1. CoNi$_{2}$Si$_{6}$ (Immm, #71), (100) face, slab thickness = 7.6 Å: LDA work function 5.10 eV
2. TiSTe, sheet: PBEsol unit-cell parameter a 3.477 angstrom, nearest-neighbor distance averaged over all atoms 2.527 angstrom, height difference Δz between the highest and lowest atoms 3.249 angstrom, mean Te–neighbor distance (3 nearest neighbors) 2.800 angstrom
3. WMo (Cmmm, #65), (010) face, slab thickness = 11.2 Å: PBEsol density of states within about 0.2 eV of the Fermi energy 0.756 states/eV per atom
4. cassiterite (tin dioxide), neutral $\mathrm{V_{O}}$, simulation box of 24 atoms: PBE0@PBE calculated widest band gap in the vicinity of the Fermi level 2.197 eV, calculated energy separation between the highest filled and lowest empty states 2.197 eV [measured: undoped SnO2 (P42/mnm): band gap 3.6 eV (bulk)]
5. defect chalcopyrite zinc indium selenide, ε$_{biaxial}$ = -1%, strain plane (001): r2SCAN calculated widest band gap in the vicinity of the Fermi level 1.453 eV, calculated energy separation between the highest filled and lowest empty states 1.453 eV [measured: unstrained ZnIn2Se4 (I-4): band gap 1.82 eV]
6. CaPbI$_{4}$ (P2/m, #10): PBE+D3(BJ) mass density 5.133 g/cm^3, nearest-neighbor distance averaged over all atoms 3.145 angstrom, mean Pb–neighbor distance (6 nearest neighbors) 3.230 angstrom, mean Ca–neighbor distance (6 nearest neighbors) 3.129 angstrom
7. Ti4CoIr3Sb4 (P-43m): PBEsol formation energy from the elements -0.78 eV per atom
8. wurtzite GaAs (P63mc), neutral As vacancy, 36-atom cell, Ga-rich: SevenNet-l3i5 (machine-learned potential) defect formation energy 1.87 eV
9. Pd$_{3}$PtGe$_{2}$Si$_{2}$ (Pm, #6): r2SCAN (remark: doubtful: it includes the strain energy of another functional's geometry) ΔE$_{mix}$ vs. Pmc21 Pt$_{2}$GeSi and Pmc21 Pd$_{2}$GeSi -12.34 meV per atom
10. ZrTaN$_{2}$ (C2/m, #12): PBEsol smallest interatomic separation 2.184 angstrom
11. Ga$_{2}$AlAs$_{3}$ (P3m1, #156), (11$\bar{2}$0) face, slab thickness = 8.1 Å: HSE06@PBE calculated E$_{gap}$ 1.74 eV
12. BiSb3Se4Te2, Br substituting for Se (site 4 of 4) in a sheet, 1 in 8: PBEsol calculated widest band gap in the vicinity of the Fermi level 0.694 eV, calculated energy separation between the highest filled and lowest empty states 0.000 eV
13. W$_{4}$SeS$_{7}$, sheet: PBEsol (remark: doubtful) E$_{vac}$ − E$_{CBM}$ 3.87 eV
14. YScAlN$_{3}$ (P3m1, #156), neutral $\mathrm{V_{Sc}}$, simulation box of 24 atoms: r2SCAN (remark: doubtful) calculated widest band gap in the vicinity of the Fermi level 0.845 eV
15. Ge2SSe (Pmc21): PBEsol calculated E$_{g}$^dir 1.036 eV [measured: Ge2SSe (alloy, Pnma): smallest direct gap 1.38 eV (polarised absorption and photoreflectance)]
16. δ-titanium hydride (Fm$\bar{3}$m, #225), (111) face, slab thickness = 7.7 Å: PBE density of states within about 0.2 eV of the Fermi energy 0.758 states/eV per atom
17. LaMnSi$_{2}$ (Cmcm, #63): r2SCAN net magnetic moment μ 0.77 Bohr magnetons per atom [measured: saturation moment per atom 0.45 μB (powder, 4.2 K, magnetisation extrapolated to infinite field)]
18. Ti$_{3}$IrSi$_{4}$ (Pm, #6), neutral $\mathrm{V_{Si}}$ (site 4 of 4), simulation box of 32 atoms: r2SCAN mean outward displacement of first-shell atoms from the defect site -0.034 angstrom, largest displacement of a host atom 0.195 angstrom
19. GST124 (R3m, #160): HSE06 calculated E$_{g}$^dir 0.407 eV
20. CaNi$_{2}$Si$_{2}$ (I4/mmm, #139), (100) face, slab thickness = 7.9 Å: PBEsol work function 4.15 eV
21. Al$_{3}$InGa$_{2}$P$_{3}$As$_{3}$ (Cm, #8), $\mathrm{S_{P}}$ (site 1 of 2), 1/9 substitution: PBE (remark: doubtful: it includes the strain energy of another functional's geometry) ΔE$_{sub}$ 0.41 eV
22. Fe$_{2}$CoNiB$_{4}$ (Pm, #6), neutral $\mathrm{Fe_{Ni}}$, 32 atoms per supercell, pure elements as reference: PET-OMat-S (machine-learned potential) defect formation energy -0.22 eV
23. YGa$_{3}$Sc$_{6}$N$_{10}$ (Pm, #6): TPSS (remark: doubtful: it includes the strain energy of another functional's geometry) ΔE$_{mix}$ vs. C2/m Y$_{2}$Sc$_{3}$N$_{5}$ and C2/m Ga$_{2}$Sc$_{3}$N$_{5}$ 28.81 meV per atom
24. K$_{3}$TaO$_{8}$ (I$\bar{4}$2m, #121), $\mathrm{Na_{K}}$ (8-fold site), 1/6 substitution: HSE06@PBE calculated widest band gap in the vicinity of the Fermi level 5.488 eV, calculated energy separation between the highest filled and lowest empty states 5.488 eV